First-principles data

| Formula | Space group | Case | Functional | Result | experiment |
|---|---|---|---|---|---|
| cristobalite-like BO$_4$P | - | - | HSE06 | volume 10.7 Å³/atom | volume = 10.38 Å³/atom (diffraction) |
| tetragonal Al$_7$Li | P4/mmm | - | r2SCAN | shear modulus 46 GPa; Young's modulus 116 GPa | - |
| Fe23O25 | P-1 | - | r²SCAN+U | shear modulus 68 GPa; Young's modulus 179 GPa | Fe0.92O (alloy, rock salt, Fm-3m): shear modulus = 46.1 GPa (298 K, Hill average of single-crystal constants, resonance) |
| hexagonal AlB$_8$Mg$_2$Ta | P6/mmm | - | r2SCAN | bulk modulus 194 GPa | - |
| MgSn2Sb2 | Cmc21 | - | r²SCAN+rVV10 | density 5.89 g/cm³; energy above competing phases 140 meV/atom; cohesive energy 2.90 eV/atom; states at Fermi level 0.21 per eV per atom | - |
| monoclinic MgN$_3$Zr$_2$ | C2/m | - | r²SCAN, from the optical spectrum | plasma energy of the free electrons 4.89 eV | - |
| rhombohedral AsGaGeTe | R3m | - | HSE06 | calculated least direct gap 0.57 eV | - |
| tetragonal As$_4$MgSi$_2$Zn(1 0 0) surface | I-4 | - | r2SCAN | surface energy 0.86 J/m2 | - |
| tetragonal H$_2$O$_2$ScY | I-42d | temperature: 300 | r2SCAN | lattice thermal conductivity in its best direction at 300 K by the Boltzmann equation in r2SCAN 12.38 W/(m K); mean lattice thermal conductivity with one isotope of each element at 300 K by the Boltzmann equation in r2SCAN 11.67 W/(m K); share of the heat-carrying phonons' scattering that is by four-phonon collisions at 300 K by the Boltzmann equation in r2SCAN 3.9 %; free path beyond which half of the heat is carried at 300 K by the Boltzmann equation in r2SCAN 60.8 nm; lattice thermal conductivity along a at 300 K by the Boltzmann equation in r2SCAN 11.31 W/(m K); lattice thermal conductivity along b at 300 K by the Boltzmann equation in r2SCAN 11.31 W/(m K) | - |
| tetragonal AgLa$_3$ | P4/mmm | - | r2SCAN | bulk modulus 29 GPa | - |
| rhombohedral C$_3$N$_6$Sc$_2$ | R-3c | - | DD-r²SCANH | calculated band gap 5.54 eV | - |
| monoclinic Ca$_4$N$_3$Zr | P2$_1$/m | - | r2SCAN | volume 19.6 Å³/atom | - |
| LaY3C2S2 | R-3m | (01-12) surface | r2SCAN | surface energy 0.74 J/m2 | - |
| orthorhombic O$_3$PbZr | Pbam | - | r2SCAN | magnetic moment 0.00 μB/atom | - |
| monoclinic C$_{19}$Os$_5$Sc$_{15}$ | P2/m | - | r²SCAN+rVV10 | spin polarisation of the current, negative for the minority spin 0.00 %; root-mean-square Fermi velocity 2.57 10⁵ m/s; lowest plasma frequency of any direction 1.08 eV; resistivity times mean free path 39.1 10⁻¹⁶ Ω m²; resistivity times mean free path, along the best axis 17.9 10⁻¹⁶ Ω m²; resistivity times mean free path, along the worst axis 110.6 10⁻¹⁶ Ω m² | - |
| NaPaO3 | R-3c | - | r²SCAN+rVV10 | magnetic moment 0.00 μB/atom | - |
| trigonal B$_2$C$_2$OTi$_4$ | P-3m1 | - | PBEsol | phonon-limited resistivity at 300 K along the best direction 10.29 μΩ cm; ratio of the highest to the lowest resistivity by direction 3.01; phonon-limited resistivity at 77 K by Ziman's formula 0.50 μΩ cm; rise of the phonon-limited resistivity with temperature at 300 K 0.503 % per K; Drude lifetime of the electrons at 300 K 24.4 fs; plasma energy in PBEsol 3.90 eV | - |
| monoclinic Al$_2$CrO$_{12}$V$_3$ | C2/m | - | r²SCAN+U | formation energy -2.63 eV/atom | - |
| CuPN2 | R-3m | - | DD-r²SCANH with spin-orbit coupling | calculated band gap 1.48 eV | - |
| cubic CdNTi$_3$ | Pm-3m | - | r2SCAN | spin polarisation of the current, negative for the minority spin 0.00 %; lowest plasma frequency of any direction 2.58 eV; highest plasma frequency of any direction 2.58 eV; resistivity times mean free path 20.1 10⁻¹⁶ Ω m²; resistivity times mean free path, along the best axis 20.1 10⁻¹⁶ Ω m²; resistivity times mean free path, along the worst axis 20.1 10⁻¹⁶ Ω m² | - |
| tetragonal Ge$_3$Hf$_4$SnTe$_4$ | P-42m | - | r2SCAN | formation energy -0.69 eV/atom | - |
| PbSb2Te | R3m | - | r²SCAN+rVV10 | volume 32.9 Å³/atom | - |
| trigonal C$_7$Ta$_{13}$Ti(12-32) surface | P3 | - | r2SCAN | surface energy 3.11 J/m2 | - |
| monoclinic Cu$_2$HgSSe$_3$Si | Cm | - | HSE06 | calculated least direct gap 1.08 eV | - |